With DFT (r2SCAN), we obtain for YMg3Ca2(110) in P4/mmm, #123 (8.1 Å film) a WF of 3.30 eV.
Calculations on CdFrI3(001) in C2/m, #12 (6.1 Å film) with r2SCAN+D3(BJ)-ATM yield a CBM depth below vacuum of 2.43 eV.
Calculations on neutral V(Si) in Au6CaSi2 in P4/mmm, #123 (36-atom cell, from the pure elements) with optB88-vdW (remark: doubtful: it includes the strain energy of another functional's geometry) yield an E_form of 0.83 eV.
With DFT (r2SCAN), we obtain for Pd2Au3CuSn6 in P-3m1 a lattice parameter along the a axis of 4.200 angstrom, a cell length c of 16.56 angstrom, a ρ_calc of 10.36 g/cm3, an average nearest-neighbor distance ⟨d_NN⟩ of 2.726 angstrom and a shortest interatomic contact of 2.662 angstrom.
Calculations on Ti3Nb2Ru5 in P2/m with hybrid DFT (HSE06) yield a theoretical electronic band gap of 0.00 eV.
With HSE12, we obtain for PbLa5SiO12 in C2, #5 a V/N of 15.2 Å3/atom.
With DFT-PBEsol, we obtain for the (100) surface of LaCuCoP2 in I-4m2 (5.9 Å film) an average nearest-neighbor distance ⟨d_NN⟩ of 2.349 angstrom, a film thickness measured between the outermost atomic centers of 4.459 angstrom and a shortest interatomic contact of 2.132 angstrom.
Calculations on neutral N(i) in SnGaMg14 in P-6m2, #187 (32-atom cell) with HISS yield a near-Fermi-level density of states (DOS, window half-width ≈ 0.4 eV) of 0.334 states/eV per atom.
Calculations on the (10-10) surface of MoNi3 in P63/mmc (4.3 Å film) with DFT (r2SCAN) yield a near-Fermi-level density of states (DOS, window half-width ≈ 0.2 eV) of 0.713 states/eV per atom.
Calculations on CoFe5 in P-3m1, #164 with vdW-DF2 (remark: doubtful: it includes the strain energy of another functional's geometry) yield an E_form of 0.05 eV/atom.
Calculations on TiYO3 in R3c, #161 with DFT (LDA) yield a total magnetic moment per atom of 0.19 μ_B/atom. In the lab, TiYO3 (Pnma) shows a saturation moment per atom of 0.166 μB (single crystal).
Calculations on Ir8FeMnTa6 in Immm, #71 with PET-OMat-S (machine-learned potential) yield a G_H of 100.4 GPa, a VRH Young's modulus of 264.0 GPa, a maximum phonon frequency at Γ (simulation cell) of 234.5 1/cm, an E_mix (ref. Ta3MnIr4 and Ta3FeIr4, both Cmmm) of 0.158 meV atom⁻¹, a Poisson's ratio (Hill) of 0.315 and a longitudinal acoustic velocity (polycrystalline average) of 4.492 km s⁻¹.
With DFT (r2SCAN), we obtain for Hf2TiCrC4 in C2/m an E_form of -0.74 eV/atom.
Calculations on GaCoRhFe(110) in F-43m, #216 (4.1 Å film) with DFT (r2SCAN) (remark: doubtful) yield a spin polarization near the Fermi level of -26.70 %.
Calculations on a (110) film of MnPtCuAl (about 11 Å thick) with hybrid DFT (HSE06) yield a WF of 4.56 eV.
Calculations on Al substituting for Zn (next to 4 Au, 4 Ir and 6 Zn) in Ir2AuZn3 in P4/mmm (1 in 12) with r2SCAN+SOC (remark: doubtful: it includes the strain energy of another functional's geometry) yield an energy of substitution of -1.26 eV.
Calculations on Ni3TeO6-type WFeMn2O6 with DFT (r2SCAN) yield a largest local spin magnetic moment μ_spin of 4.248 Bohr magnetons.
With HSE12s, we obtain for Ge substituting for V in Y2V2O7 in Fd-3m (1 in 8) a M_tot per cell of 7 Bohr magnetons and a largest local spin magnetic moment μ_spin of 0.899 Bohr magnetons.
With r2SCAN+D3(BJ), we obtain for Li substituting for Sn in 2H-SnS2 in P-3m1 (1 in 9) an energy of substitution of 2.67 eV.
Calculations on Sb substituting for Si in CsKSiH6 in F-43m (1 in 8) with HISS yield a theoretical widest band gap in the vicinity of the Fermi level of 2.699 eV and a largest local spin magnetic moment μ_spin of 0.070 Bohr magnetons.
With hybrid DFT (HSE06), we obtain for MnSbTe in P3m1, #156 a theoretical electronic band gap of 0.00 eV.
Calculations on Cu2SiSeTe2(010) in Cmc21, #36 (10.5 Å film) with hybrid DFT (HSE06) yield a CBM depth below vacuum of 4.74 eV.
Calculations on an isolated sheet of Ti2HfTe6 in P-31m, #162 (4 layers) with DFT (LDA) yield a WF of 5.15 eV.
Calculations on VCsO3(010) in Pbcm, #57 (6.1 Å film) with DFT (r2SCAN) yield a CBM depth below vacuum of 2.75 eV.
With BLYP, we obtain for HfTiCN(110) in P4/mmm, #123 (6.6 Å film) a WF of 2.62 eV.
Calculations on SnPbMgSe3(11-20) in P3m1, #156 (6.2 Å film) with DFT (r2SCAN) yield a CBM depth below vacuum of 4.03 eV.
With rMS-RPBEl, we obtain for Ta(Ti) in Mo4Ti in R-3m, #166 (1 in 7) a near-Fermi-level density of states (DOS, window half-width ≈ 0.4 eV) of 0.552 states/eV per atom.
With hybrid DFT (HSE06), we obtain for Ga2ScLa(110) in Fm-3m, #225 (7.5 Å film) a WF of 3.74 eV.
With GW (G0W0@HSE06), we obtain for ZrSr5BaO8 in Immm, #71 a theoretical electronic band gap of 5.37 eV.
Calculations on InCr2Cl6 in P-31m, #162 with PET-OMat-S (machine-learned potential) yield a G_H of 7.68 GPa, a VRH Young's modulus of 20.43 GPa, a C11 of 40.68 GPa, a C12 of 19.94 GPa, a C13 of 13.67 GPa and a C33 of 20.31 GPa.
Calculations on CrCsSe2(11-20) in R-3m, #166 (5.8 Å film) with DFT-PBEsol yield a total magnetic moment per atom of 0.54 μ_B/atom.
Calculations on Pb(Bi) in TlBiF6 in R-3, #148 (1 in 4) with SCAN yield a M_tot per cell of 1 Bohr magnetons and a largest local spin magnetic moment μ_spin of 0.302 Bohr magnetons.